formula  symmetry  theory  cell volume per atom [Å³ per atom]  expt.
GeGa2Te4  R3m  rev-vdW-DF2  27.1  -
HfTiNbVO8  Cm  PBE  12.8  -
Si<sub>3</sub>GeC<sub>2</sub>  Cm, no. 8  PET-OMat-S (machine-learned potential)  13.6  -
In<sub>2</sub>ScN<sub>3</sub>  Cc, no. 9  PBE  15.6  -
chalcopyrite copper indium selenide  I-42d, no. 122  PBEsol  24.1  volume 24.30 Å³/atom (293 K, diffraction)
NiFe<sub>2</sub>Mn  P4mm, no. 99  MEAM (force field)  11.8  -
SnGeSeTe  R3m, no. 160  SevenNet-l3i5 (machine-learned potential)  28.6  -
Cs2CoNiCl6  P-3m1  MACE-MPA-0 (machine-learned potential)  28.4  -
HfTe<sub>2</sub> (hafnium(IV) telluride)  P-3m1, no. 164  PBE+D3(BJ)  28.6  -
MoGeSi  Pmn2<sub>1</sub>, no. 31  MACE-MPA-0 (machine-learned potential)  15.1  -
AlSc<sub>3</sub>N<sub>4</sub>  Pm-3m, no. 221  r²SCAN  10.7  -
Al<sub>2</sub>GaInS<sub>6</sub>  R3, no. 146  PBEsol  18.4  -